DFT results

Ti2NbVSi4 (Pmmm), (010) plane strained biaxially by -3% / r2SCAN / lattice parameter a: 3.411 Å / unit cell dimension b: 4.501 Å / c: 7.241 Å / ρ_calc: 5.256 g/cm³ / nearest-neighbor distance averaged over all atoms: 2.466 Å / smallest first-neighbour distance of silicon: 2.443 Å
CO2 (P4_2/mnm), external pressure of 3 GPa / HSE06+D3 / calculated min. direct gap: 9.153 eV
TmMn2Ge2 (I4/mmm), (110) plane strained biaxially by -1.5% / rMS-RPBEl / density of states within about 0.2 eV of the Fermi energy: 1.255 states/eV per atom / spin polarisation near the Fermi level: -73.98 % / max. atomic spin moment m_s: 2.312 μ_B [observed: unstrained TmMn2Ge2 (I4/mmm): ordered moment = 6.63 μB (polycrystal, for Tm, 2 K, neutron powder diffraction)]
TaW2Mo8 (C2/m) / r2SCAN / lattice parameter a: 13.04 Å / unit cell dimension b: 4.478 Å / c: 6.900 Å / ρ_calc: 12.52 g/cm³ / nearest-neighbor distance averaged over all atoms: 2.721 Å / β (conventional cell): 120.0 deg